Benchmark for PuCo2 (Fd-3m)

Volume: calculated: PET-OMat-S (machine-learned potential) 13.6 Å³/atom; MACE-MPA-0 (machine-learned potential) 14.94 Å³/atom | experiment: 14.55 Å³/atom (diffraction)